{"compound": "orthorhombic Ni₅PtCu₁₀", "space_group": "No. 65", "method": "PBEsol", "E_form [eV per atom]": 0.00}
{"compound": "tetragonal MgFeSn", "space_group": "No. 129", "system": "90° spin spiral", "method": "PBEsol", "net spin moment [μB/atom]": 0.00}
{"compound": "orthorhombic Lu₄AsTe₃", "space_group": "No. 65", "system": "pressurized to 1.5 GPa", "method": "LDA", "DOS near EF (about ±0.2 eV) [states/eV per atom]": 0.400}
{"compound": "cubic IrCo₂", "space_group": "No. 227", "method": "PBEsol", "volume per atom [Å^3/atom]": 11.8}
{"compound": "trigonal Zr₇W₆O₃₀", "space_group": "No. 143", "method": "HSE06", "computed energy band gap [eV]": 0.00}
{"compound": "Pb3SiC6", "space_group": "R3m", "method": "HSE06", "DOS near EF (about ±0.2 eV) [states/eV per atom]": 0.206}
{"compound": "Ru2Co3Ni2", "space_group": "R3m", "method": "r2SCAN", "remark": "not the ground state", "volume per atom [Å^3/atom]": 11.8}
{"compound": "monoclinic Ag₂CdSiSe₃Te", "space_group": "No. 8", "system": "pressurized to 1.5 GPa", "method": "HSE06", "distance from tellurium to the furthest atom in its first coordination sphere [angstrom]": 2.805, "(V − V0)/V0 [%]": -2.922}
{"compound": "monoclinic Nb₂Se₃", "space_group": "No. 11", "method": "GFN1-xTB (tight binding)", "volume per atom [Å^3/atom]": 18.2, "experimental value": "volume = 20.02 Å³/atom (diffraction)"}
{"compound": "rhombohedral Ta₅C₃P₂", "space_group": "No. 166", "method": "r2SCAN+SOC", "DOS near EF (about ±0.2 eV) [states/eV per atom]": 0.255}
{"compound": "tetragonal Sc₂YAlN₄", "space_group": "No. 99", "method": "r2SCAN+rVV10", "computed energy band gap [eV]": 0.38}
{"compound": "orthorhombic MgGa₂GeN₄", "space_group": "No. 25", "method": "HSE06", "computed energy band gap [eV]": 2.32}
{"compound": "Ti3Cu2In3", "space_group": "P-62m", "system": "-0.8% biaxial strain in the (0001) plane", "method": "HSE06", "volume per atom [Å^3/atom]": 17.2}
{"compound": "monoclinic MoTiSe₄", "space_group": "No. 12", "method": "rev-vdW-DF2", "computed energy band gap [eV]": 0.00}
{"compound": "orthorhombic Co₆Ga₅Ge", "space_group": "No. 65", "system": "nonmagnetic calculation", "method": "PBEsol", "volume per atom [Å^3/atom]": 11.6}
{"compound": "trigonal LaCuCdAs₂", "space_group": "No. 156", "method": "r2SCAN0", "computed energy band gap [eV]": 1.44}
{"compound": "rhombohedral MgCd₃Se₄", "space_group": "No. 160", "method": "r2SCAN", "conduction-band effective mass [m_0]": 0.13}
{"compound": "BaHgAsF", "space_group": "P4/nmm", "method": "r2SCAN", "volume per atom [Å^3/atom]": 23.4}
{"compound": "C18H12F4", "space_group": "P-1", "system": "-1% uniaxial strain along [010]", "method": "non-SCC DFTB+LJ (tight binding)", "remark": "doubtful", "conduction-band effective mass [m_0]": 6.02}
{"compound": "monoclinic Sn₄AtI₇", "space_group": "No. 8", "system": "in the Pb₄AtI₇ lattice", "method": "LDA", "conduction-band effective mass [m_0]": 0.27}
{"compound": "AuSe2Br6", "space_group": "P-1", "system": "at 3 GPa", "method": "MS-B86bl", "DOS near EF (about ±0.2 eV) [states/eV per atom]": 0.299}
{"compound": "orthorhombic Li₇Cu", "space_group": "No. 65", "system": "[010], [100] shear strain component = +3%", "method": "HSE06", "remark": "doubtful: it relaxed to a cell whose proportions differ from the given one's by over 8%", "DOS near EF (about ±0.2 eV) [states/eV per atom]": 0.364, "energy relative to the unstrained structure [meV atom⁻¹]": 0.870, "shear stress [GPa]": 0.401}
{"compound": "cubic MnIrCoPb", "space_group": "No. 216", "method": "PET-OMat-S (machine-learned potential)", "minimum optical phonon frequency ω_min at the Γ point (imaginary modes negative) [cm-1]": 136.9}
{"compound": "Ca3Mg6BiSb2As3", "space_group": "P31m", "method": "r2SCAN", "E_form [eV per atom]": -0.95}